DFT results

TiRuSi (space group Pnma), +2% uniaxial strain along [010] by DFT-PBEsol -> volume per atom 14.2 Å3/atom [measured: unstrained TiRuSi (Ima2): volume 14.16 Å³/atom (diffraction)]
GeSn2Se2Te (space group Fmm2) by DFT (LDA) -> volume per atom 26.4 Å3/atom
SiC7 (space group Cm) by GFN1-xTB (tight binding) -> volume per atom 7.0 Å3/atom
Pd2AuNiSn4 (space group P-3m1) by MACE-MPA-0 (machine-learned potential) -> volume per atom 20.6 Å3/atom
dicobalt carbide (space group P-31m) by DFT (r2SCAN) -> volume per atom 8.9 Å3/atom [measured: Co2C (Pnnm): volume 9.38 Å³/atom (diffraction)]
K2VBr6 (space group Fm-3m), spins ferromagnetic by DFT-PBEsol -> volume per atom 29.1 Å3/atom
Rb2CuNiCl6 (space group P-3m1), +2% biaxial strain in the (0001) plane by DFT (r2SCAN) -> volume per atom 25.6 Å3/atom
TiCo2IrSi5 (space group P3m1), +1% biaxial strain in the (0001) plane by DFT (r2SCAN) -> volume per atom 14.1 Å3/atom
copper zinc tin sulphide (space group Pm) by DFT-PBEsol -> volume per atom 19.5 Å3/atom [measured: Cu2ZnSnS4 (I-4): volume 20.02 Å³/atom (293 K, diffraction)]
Hf4NbN4 (space group I4/m) by DFT (r2SCAN) -> volume per atom 12.6 Å3/atom
TiPt3S3Te4Se (space group Cm), +1.6% biaxial strain in the (100) plane by rev-vdW-DF2 -> volume per atom 22.9 Å3/atom
BaCu4P2 (space group R-3m), -2% biaxial strain in the (0001) plane by PET-OMat-S (machine-learned potential) -> volume per atom 16.4 Å3/atom
Ca4HfPtO8 (space group P2/m) by PET-OMAD-S (machine-learned potential) -> volume per atom 12.6 Å3/atom
LuGe3O6H3 (space group R3m) by DFT-PBEsol -> volume per atom 13.9 Å3/atom
strontium hexafluorogermanate (space group R-3m) by DFT (r2SCAN) -> volume per atom 12.4 Å3/atom
Mo (space group Fm-3m) by MACE-MPA-0 (machine-learned potential) -> volume per atom 16.3 Å3/atom [measured: Mo (Im-3m): volume 15.58 Å³/atom (diffraction)]